DFT results

Within r2SCAN+rVV10, CaNiC2N2 (space group R-3m) is found to have an atomic volume of 15.8 A^3/atom.
Li4S2O4 (space group Ima2) was studied in r2SCAN, where its atomic volume equals 13.3 A^3/atom.
Within r2SCAN, L12 CuNi3 is found to have an atomic volume of 10.7 A^3/atom.
Within PBE, YSc3O5 (yttrium scandium oxide) (space group Cmcm) is found to have an atomic volume of 11.9 A^3/atom.
the Li-Nb-Rh-Ga compound LiNbRhGa (space group F-43m) was studied in r2SCAN, where its atomic volume equals 14.2 A^3/atom.
rutile GeO2 was studied in r2SCAN, where its atomic volume equals 9.3 A^3/atom. In the lab, it shows a volume of 9.23 Å³/atom (diffraction).
Within rev-vdW-DF2, AlOBr (space group Pmmn) is found to have an atomic volume of 16.7 A^3/atom.
the Ti-Ir-Cu compound Ti6IrCu (space group Pm-3) was studied in r2SCAN, where its atomic volume equals 15.6 A^3/atom.